Calculated properties

According to GGA-PBEsol, Ge3Si7Sn4 (R3m) (at a pressure of 4.5 GPa) has a volume of 22.9 Å^3/atom.

Experimentally, unstrained In2O3 (R-3c) has a volume of 12.61 Å³/atom (diffraction). At the SevenNet-0 (machine-learned potential) level, corundum-type diindium trioxide (biaxially strained by +1% in the (10-10) plane) shows a volume of 13.4 Å^3/atom.

At the GGA-PBEsol level, ordered Hf0.5Zr0.25Ti0.25Se2 (I-4) shows a volume of 22.9 Å^3/atom.

According to vdW-DF-cx, Al3B5N8 (Pmm2) (at a pressure of 2 GPa) has a volume of 9.5 Å^3/atom.

According to MACE-MPA-0 (machine-learned potential), ordered LiTa0.5Nb0.5N2 (C2/m) has a volume of 10.7 Å^3/atom.

According to r²SCAN, Sc2PI (Fmmm) (at 3 GPa) has a volume of 21.8 Å^3/atom.

According to PBEsol+D3, CuAu-ordered AlInAs2 (P-4m2) (+0.8% uniaxial strain along [110]) has a volume of 24.9 Å^3/atom.

Experiment gives NaSi (C2/c) a volume of 24.23 Å³/atom (293 K, diffraction). According to vdW-DF-cx, sodium monosilicide (Fm-3m) has a volume of 25.3 Å^3/atom.

At the PBE+U level, F6NiRbRh (Imma) shows a volume of 15.7 Å^3/atom.

According to GGA-PBE, Co3Mo3Ta2 (Amm2) (at a pressure of 9 GPa) has a volume of 14.0 Å^3/atom.

According to PET-OMat-S+D3(BJ) (machine-learned potential), wurtzite GaSb (P63mc) has a volume of 28.8 Å^3/atom.

As measured, GeO2 (P3221) has a volume of 13.54 Å³/atom (298 K, diffraction). According to MACE-MPA-0 (machine-learned potential), alpha-quartz germanium(IV) oxide has a volume of 14.4 Å^3/atom.

According to SevenNet-0+D3(BJ) (machine-learned potential), ordered In0.25Ga0.75Te0.5Se0.5 (P3m1) has a volume of 28.3 Å^3/atom.

According to LAK, ordered In0.75Ga0.25P0.25As0.75 (Pmm2) (ε_[100] = -1.5%, uniaxial) has a volume of 27.3 Å^3/atom.

According to GGA-PBEsol, C2SiTi (R3m) has a volume of 11.6 Å^3/atom.

As measured, unstrained CuGaS4Zn2 (I-42m) has a volume of 19.03 Å³/atom (299 K, diffraction). According to GGA-PBEsol, CuGaS4Zn2 (I-42m) (ε_[001] = +2%, uniaxial) has a volume of 18.8 Å^3/atom.

At the r²SCAN level, Mg2Cd2SeTe3 (Cm) (+0.8% uniaxial strain along [001]) shows a volume of 32.7 Å^3/atom.

Measurements on unstrained YRh (Pm-3m) find a volume of 19.77 Å³/atom (diffraction). At the revPBE level, B2 YRh (Pm-3m) (-2.25% uniaxial strain along [001]) shows a volume of 20.5 Å^3/atom.

According to PET-OMat-S (machine-learned potential), CoNiPd2 (Fm-3m) (at a pressure of 6 GPa) has a volume of 12.9 Å^3/atom.

As measured, ZnTe (F-43m) has a volume of 28.08 Å³/atom (diffraction). At the GGA-PBEsol level, zinc telluride shows a volume of 27.9 Å^3/atom.

At the PET-OMat-S+D3(BJ) (machine-learned potential) level, ordered InSe0.625S0.375 (Cm) shows a volume of 28.3 Å^3/atom.

At the GGA-PBEsol level, HfTi3Si4 (Pmm2) shows a volume of 15.0 Å^3/atom.

According to r²SCAN+rVV10, AuPd (R-3m) has a volume of 16.0 Å^3/atom.

According to TPSS, Ga2Al3N5 (I-4m2) (at 6 GPa) has a volume of 10.6 Å^3/atom.

As measured, WSe2 (P63/mmc) has a volume of 20.26 Å³/atom (diffraction). According to optB88-vdW, 2H-tungsten(IV) selenide (P63/mmc) has a volume of 21.7 Å^3/atom.

At the MACE-MPA-0 (machine-learned potential) level, Bi2AlFeO6 (Amm2) shows a volume of 14.3 Å^3/atom.

According to DFT-LDA, Ga2InN2Sb (P3m1) has a volume of 17.4 Å^3/atom.

According to SCAN, L12 NiPt3 (Pm-3m) has a volume of 13.8 Å^3/atom.

In experiments on CuGaO2 (R-3m), the volume is 11.32 Å³/atom (diffraction). According to WC, delafossite CuGaO2 (R-3m) has a volume of 11.0 Å^3/atom.

According to r²SCAN, Bi5Sb3 (R3m) (at a pressure of 1.5 GPa) has a volume of 33.4 Å^3/atom.

As measured, AgAuF4 (I4/mcm) has a volume of 15.12 Å³/atom (diffraction). At the SevenNet-l3i5 (machine-learned potential) level, AgAuF4 (I4/mcm) shows a volume of 15.8 Å^3/atom.

According to GGA-PBE, BaSrHfSnO6 (Pmmm) (-1.6% uniaxial strain along [010]) has a volume of 14.3 Å^3/atom.